First-principles data

YIn2GaO6 in R3
functional: MACE-MPA-0 (machine-learned potential)
formation energy: -2.2 eV atom⁻¹

silicon carbide (SiC) in Pmm2, orthorhombic
functional: SevenNet-l3i5 (machine-learned potential)
formation energy: 0.5 eV atom⁻¹
experimental value: SiC (phase not stated): formation enthalpy = -65.3 kJ/mol, or -0.338 eV/atom (298 K, marked uncertain)

LiNbO3 in C2/c
functional: DFT (r2SCAN)
formation energy: -2.8 eV atom⁻¹
experimental value: LiNbO3 (rhombohedral, R3c): formation enthalpy = -1342 kJ/mol (powder, 298 K, oxide melt solution calorimetry with thermochemical cycle)

tetragonal strontium hafnate in I4/mcm, tetragonal
functional: vdW-DF
formation energy: -3.7 eV atom⁻¹
experimental value: SrHfO3 (monoclinic): formation enthalpy = -1827 kJ/mol

ordered WReS1.5Se2.5 in P3m1, trigonal
functional: optB88-vdW
formation energy: -0.5 eV atom⁻¹

BiNbAs2I2 in Imm2, orthorhombic
functional: DFT (PBEsol)
formation energy: -0.2 eV atom⁻¹

LiAuS2 in P1, triclinic
functional: DFT (r2SCAN)
remark: doubtful: it includes the strain energy of another functional's geometry
formation energy: -0.5 eV atom⁻¹

RuNiCuAl3 in Cmcm, orthorhombic
functional: DFT (LDA)
remark: doubtful: it includes the strain energy of another functional's geometry
formation energy: -0.3 eV atom⁻¹

rhenium ditelluride (ReTe2) in R3m, rhombohedral
functional: SevenNet-0 (machine-learned potential)
remark: doubtful: it includes the strain energy of another functional's geometry
formation energy: 0.0 eV atom⁻¹

Ti2Sn3O10 in P-421m
functional: DFT (PBE)
formation energy: -2.2 eV atom⁻¹

Na2MnO3 in C2/m, monoclinic
functional: rSCAN
remark: not the ground state; doubtful: it includes the strain energy of another functional's geometry
formation energy: -2.0 eV atom⁻¹

NbSi2C3 in Imm2, orthorhombic
functional: rSCAN
remark: doubtful: it includes the strain energy of another functional's geometry
formation energy: 0.0 eV atom⁻¹